| formula | space group | system | functional | theoretical lowest direct band-gap energy E$_{dir}$ [eV] | experiment |
|---|---|---|---|---|---|
| cubic Si$_3$N$_4$ | - | - | AM05 | 3.240 | band gap 5.05 eV (γ, spinel, direct) |
| Zn$_4$RbAs$_3$ | No. 123 | - | r2SCAN | 0.286 | band gap 0.58 eV (polycrystal, Arrhenius fit of intrinsic resistivity above 595 K) |
| zinc-blende GaN | No. 216 | - | B3PW91 | 2.990 | band gap 3.3 eV (zincblende, 0 K, direct) |
| CdAs$_2$ | No. 98 | +2% biaxial strain in the (001) plane, other dimensions held | GLLB-SC | 0.910 | - |
| Ga8Te2Se3S3 | P3m1 | - | PBEsol+D3(BJ) | 0.547 | - |
| CuPt-ordered AlGaAs$_2$ | No. 160 | - | SCAN | 0.967 | - |
| SnSi$_3$ | No. 115 | -1% biaxial strain in the (110) plane | GW (G₀W₀@PBE) | 0.807 | - |
| TiHfO$_4$ | No. 14 | +2.25% shear strain between [001] and [010] | WC | 2.125 | - |
| GaScO$_3$ | No. 155 | - | HSE06 | 5.745 | - |
| MoVTaO$_8$ | No. 8 | - | r2SCAN | 1.816 | - |
| W4SeS7 | Cm | - | HSE06@PBE | 1.955 | - |
| W$_3$SSe$_5$ | - | 2D sheet | HSE06@PBE | 2.138 | - |
| layered lithium cobaltate | - | - | GW (G₀W₀@PBE) | 2.091 | - |
| half-Heusler SnPdHf | No. 216 | - | HSE06 | 1.840 | - |
| In$_3$GaO$_6$ | No. 148 | - | r2SCAN | 2.070 | - |
| ScGaMgO4 | R3m | - | r2SCAN | 3.923 | - |